{"formula": "Pd2PtCu", "sg": "Cmmm", "case": "pH: 14, window: potential", "xc": "a Pourbaix diagram (r2SCAN, with tabulated energies of ions and oxides)", "energy above the Pourbaix hull at pH = 14 and E = 0.8 V [eV per atom]": 0.09, "atomic fraction lost to dissolution or gas evolution at pH 14 and 0.8 V (excluding O and H) [%]": 0.0, "volume ratio of oxygen-containing solid products to the parent phase at pH 14 and 0.8 V": 1.0, "lower potential limit of aqueous stability at pH 14 [V]": -0.1, "highest potential for aqueous stability at pH 14 [V]": 0.67}